Computed values

As1 Bi1 Na6(11-20) (P-6m2, No. 187), 5.2 Å slab / GGA-PBEsol / calculated smallest direct gap: 0.295 eV
magnesium monoxide (MgO) (P6_3mc, No. 186), (10-10) surface plane, 11.3 Å slab / GGA-PBEsol / calculated smallest direct gap: 2.100 eV; vs experiment: bulk MgO (Fm-3m): band gap = 8.0 eV (probably optical gap)
Cu3 Se2 Tl1 (C2/m, No. 12) / DFT-LDA (remark: doubtful: the gap is so narrow that the bands may be crossed or inverted) / calculated smallest direct gap: 0.181 eV
Se4 Sn1 Zr1 (Imm2, No. 44), 2D form, layer count 2 / HSE / calculated smallest direct gap: 0.944 eV
Al5 As6 In1 (C2, No. 5) / HSE / calculated smallest direct gap: 2.159 eV / hole mass (harmonic mean over directions): 0.240 m_e
SrCaI4 (P2/m), sheet, 1 layer / rVV10 / calculated smallest direct gap: 3.812 eV
Cs1 Li2 Sb1(100) (Pmmn, No. 59), 19.1 Å slab / HSE / calculated smallest direct gap: 1.626 eV
Ba1 Bi1 F1 Mg1(100) (P4/nmm, No. 129), 9.3 Å slab / HISS+SOC / calculated smallest direct gap: 1.115 eV; vs experiment: bulk Ba1 Bi1 F1 Mg1 (LaOAgS-type (1111) tetragonal, P4/nmm): band gap = 0.9 eV (powder, diffuse reflectance)
K2SrCd2O4 (C2/m) / DFT-LDA / calculated smallest direct gap: 1.352 eV
Cl6 Ge1 Sc1 Tl1, (11-20)-oriented slab, ~10 Å thick, indexed on the ordered crystal's axes / HSE / calculated smallest direct gap: 4.217 eV
discandium carbide (Sc2C) (R-3m, No. 166) / HISS (remark: doubtful) / calculated smallest direct gap: 0.595 eV
Ag1 Sc1 Te2 (R3m, No. 160) / GGA-PBEsol (remark: doubtful: the gap is so narrow that the bands may be crossed or inverted) / calculated smallest direct gap: 0.852 eV